{"formula": "La2ZnTiO6", "sg": "No. 225", "xc": "SevenNet-0 (machine-learned potential)", "remark": "without LO-TO splitting", "highest zone-center phonon [cm⁻¹]": 778}
{"formula": "rock-salt AgF", "sg": "Fm-3m", "case": "+0.5% biaxial strain in the (110) plane", "xc": "LDA", "remark": "doubtful", "density of states within about 0.2 eV of the Fermi level [states/eV per atom]": 0.268}
{"formula": "BaTiO3", "sg": "No. 221", "case": "at the lattice parameters of SrTiO3", "xc": "PET-OMat-S (machine-learned potential)", "lowest optical phonon at the zone centre (negative if imaginary) [cm⁻¹]": -95.91}
{"formula": "Ti3Sn", "sg": "No. 221", "xc": "SevenNet-l3i5 (machine-learned potential)", "remark": "without LO-TO splitting", "highest zone-center phonon [cm⁻¹]": 187}
{"formula": "GeSi3O8", "sg": "C2", "case": "-1% uniaxial strain along [001]", "xc": "LDA", "volume [Å³ per atom]": 13}
{"formula": "γ-TiCu", "sg": "No. 129", "case": "biaxially strained by +1.5% in the (001) plane", "xc": "EAM (force field)", "energy relative to the unstrained cell [meV/atom]": 1.523, "mean in-plane stress, positive in tension [GPa]": 1.075}
{"formula": "TaNbS5", "sg": "No. 31", "xc": "MS2", "remark": "doubtful", "electron effective mass [electron masses]": 0.95}
{"formula": "rock-salt YSb", "sg": "Fm-3m", "xc": "PBEsol", "density of states within about 0.2 eV of the Fermi level [states/eV per atom]": 0.149, "melting point [K]": 2201, "mean Fermi velocity [10⁵ m/s]": 7.428, "measured": "melting point = 2583 K (congruent melting)"}
{"formula": "hexagonal BN", "case": "P = 3 GPa", "xc": "rev-vdW-DF2", "volume [Å³ per atom]": 8, "measured": "BN (P63/mmc) at ambient pressure: volume = 9.04 Å³/atom (diffraction)"}
{"formula": "HfVN2", "sg": "P4/mmm", "case": "spins ferromagnetic", "xc": "WC", "remark": "doubtful: it includes the strain energy of another functional's geometry", "formation energy [eV per atom]": -1.5}
{"formula": "ScHf2TaO8", "sg": "I-4", "case": "+3% biaxial strain in the (001) plane, other dimensions held", "xc": "PBEsol", "static dielectric constant": 86}
{"formula": "Si7C3", "sg": "No. 160", "case": "biaxially strained by -1.5% in the (0001) plane", "xc": "PET-OMAD-S (machine-learned potential)", "energy relative to the unstrained cell [meV/atom]": 2.155, "mean in-plane stress, positive in tension [GPa]": -1.252}
{"formula": "MgTe", "sg": "P63mc", "xc": "MACE-MPA-0+D3(BJ) (machine-learned potential)", "volume [Å³ per atom]": 33}
{"formula": "BaAl2HfO6", "sg": "No. 123", "xc": "LDA (VWN)", "electron effective mass [electron masses]": 0.53}
{"formula": "Li2AuGa", "sg": "No. 216", "case": "P = 10 GPa", "xc": "PBEsol", "calculated band gap [eV]": 0.0}
{"formula": "Pb2HfNbO6", "sg": "Pmm2", "xc": "PBEsol", "density of states within about 0.2 eV of the Fermi level [states/eV per atom]": 0.346}
{"formula": "VNbS4", "sg": "No. 187", "xc": "rVV10", "remark": "without LO-TO splitting", "highest zone-center phonon [cm⁻¹]": 391}
{"formula": "Mg8S4Se3Te", "sg": "P3m1", "case": "+1.5% biaxial strain in the (0001) plane", "xc": "PBE", "hole mass (harmonic mean over directions) [m_e]": 0.497, "energy relative to the unstrained cell [meV/atom]": 3.058, "mean in-plane stress, positive in tension [GPa]": 1.265}
{"formula": "rock-salt ZnO", "sg": "No. 225", "case": "+1% (001) biaxial strain, out-of-plane dimension fixed", "xc": "r2SCAN+D3(BJ)-ATM", "energy relative to the unstrained cell [meV/atom]": 2.505, "mean in-plane stress, positive in tension [GPa]": 4.032}
{"formula": "SnSi4Ge11", "sg": "No. 6", "xc": "PBE", "volume [Å³ per atom]": 24}
{"formula": "BP", "sg": "No. 194", "xc": "SevenNet-l3i5 (machine-learned potential)", "remark": "doubtful: it includes the strain energy of another functional's geometry", "formation energy [eV per atom]": -0.1, "measured": "BP (cubic, F-43m): formation enthalpy = -27.6 kcal/mol, or -0.598 eV/atom (298 K)"}
{"formula": "HfTiZr2O8", "sg": "No. 121", "xc": "PBEsol", "formation energy [eV per atom]": -3.4}
{"formula": "Ag2InSn", "sg": "No. 123", "case": "biaxially strained by +3% in the (001) plane", "xc": "PBEsol", "strain normal to the (001) plane [%]": -3.891}
{"formula": "CrPS4", "case": "sheet", "xc": "r2SCAN+rVV10", "calculated band gap [eV]": 1.3}